Simulation summary

- defect chalcopyrite Al₂ZnSe₄: LDA calculated band gap 2.2 eV [experiment: band gap = 3.52 eV (13 K, optical energy gap)]
- AlBAs₂ [P4̄m2]: HSE06@PBE calculated band gap 1.3 eV
- CuRhRuNb [P4mm]: WC calculated band gap 0.0 eV
- ZnK₄As₂ [R3̄m], biaxial ε_∥ = +2%, (0001) plane: HSE06@PBE calculated band gap 1.3 eV
- fluorite CdF₂ [Fm3̄m]: optB88-vdW calculated band gap 2.9 eV [experiment: band gap = 8.0 eV (approximate value)]
- rhombohedral Al4C3 [R-3m], +0.75% uniaxial strain along [0001]: LDA calculated band gap 1.3 eV [experiment: unstrained Al4C3 (R-3m): band gap = 2.3 eV (single crystal, optical absorption)]
- LiF [Fm-3m]: GGA-PBE calculated band gap 8.7 eV [experiment: band gap = 14.0 eV]
- rhombohedral GeTe, biaxial ε_∥ = -1%, (0001) plane: B3LYP calculated band gap 1.2 eV [experiment: unstrained GeTe (R3m): optical gap = 0.8 eV (crystalline, approximate absorption edge, probably Burstein-shifted above the true gap)]
- layered LiRhO2 [R-3m]: GW (G0W0 from PBEsol) calculated band gap 2.6 eV
- Na₅K₃S₄ [P4̄3m]: GGA-PBEsol calculated band gap 2.3 eV
- rock-salt PbSe [Fm-3m], +1.2% uniaxial strain along [001]: HSE06 calculated band gap 0.8 eV [experiment: unstrained PbSe (rocksalt, Fm-3m): band gap = 0.26 eV (direct)]
- Rb2SiF6 [Fm-3m], on the lattice of K2SiF6: HSE06@PBE calculated band gap 10.4 eV
- AlN, +1.2% [11̄00] uniaxial strain: GW (G0W0 from PBE) calculated band gap 5.7 eV [experiment: unstrained AlN (adamantine, P63mc): band gap = 6.2 eV (300 K)]
- GaAs: GW (G0W0 from LDA) calculated band gap 1.0 eV [experiment: band gap = 1.43 eV (zincblende)]
- δ-WN [P6̄m2]: optB88-vdW calculated band gap 0.0 eV
- zinc-blende AlP, biaxial ε_∥ = -1%, (001) plane: r²SCAN calculated band gap 1.8 eV [experiment: unstrained AlP (sphalerite, F-43m): band gap = 2.5 eV (298 K)]
- Ca₃BN₃ [P4/mmm], biaxial ε_∥ = -3.6%, (001) plane: GGA-PBE calculated band gap 0.5 eV
- Rh₃Ir [Pm3̄m]: GGA-PBE calculated band gap 0.0 eV
- ferroelectric NaNO₂, biaxial ε_∥ = -0.5%, (010) plane: LDA calculated band gap 2.2 eV [experiment: unstrained NaNO2 (Imm2): optical gap = 3.14 eV (293 K)]
- Ga₂NP [P3m1], with the lattice vectors of Al₂NP: revTPSS calculated band gap 0.0 eV
- B1 NaF, -3% [110] uniaxial strain, lateral dimensions fixed: PBE0@PBE calculated band gap 9.4 eV [experiment: unstrained NaF (Fm-3m): band gap = 11.5 eV (approximate)]
- MgO, P = 3 GPa: r2SCAN+D4 calculated band gap 6.0 eV [experiment: MgO (magnesia, Fm-3m) at ambient pressure: band gap = 7.8 eV]
- Li₂BrCl [P4/mmm]: HSE06@PBE calculated band gap 6.9 eV
- CdS [P6₃mc]: HSE06 calculated band gap 2.2 eV [experiment: CdS (hexagonal (greenockite)): band gap = 2.42 eV (direct)]
- 2H-MoSSe [P63mc]: GFN1-xTB (tight binding) (remark: doubtful: it relaxed to a cell whose proportions differ from the given one's by over 8%) calculated band gap 1.1 eV [experiment: MoSSe (P3m1): optical gap = 1.68 eV (film, 1 layer, photoluminescence)]
- InScN₂ [R3̄m]: GGA-PBE calculated band gap 1.9 eV
- Sc₄S₃N [Pm3̄m]: GGA-PBEsol calculated band gap 0.0 eV
- 2H-Si: HSE06 calculated band gap 1.3 eV [experiment: band gap = 1.2 eV (4-layer polytype, optical transmission)]
- rock-salt ZnO [Fm3̄m]: GGA-PBE calculated band gap 0.9 eV [experiment: ZnO (phase not stated): band gap = 3.4 eV (bulk, experimental value)]
- HgKAs [P6₃/mmc]: GGA-PBE calculated band gap 0.0 eV [experiment: band gap = 0.14 eV (single crystal, thermal activation fit of resistivity)]
- D022 Al₃Ti [I4/mmm]: AM05 calculated band gap 0.0 eV [experiment: Al3Ti (phase not stated): band gap = 0 eV (metallic, no gap)]
- marcasite-type OsP2 [Pnnm]: B3PW91 calculated band gap 1.9 eV [experiment: optical gap = 1.2 eV (ceramic, 298 K, approximate, sintered sample, diffuse reflectance)]